formula & space group & expt. & method & V/N [Å^3/atom] \\
\hline
Li2AlBO4 & I-4 & Li2AlBO4 (P21/c): volume 10.18 Å³/atom (293 K, diffraction) & r2SCAN meta-GGA & 8.6 \\
La3Sn3Ge2 & Cmcm & - & r2SCAN meta-GGA & 27.2 \\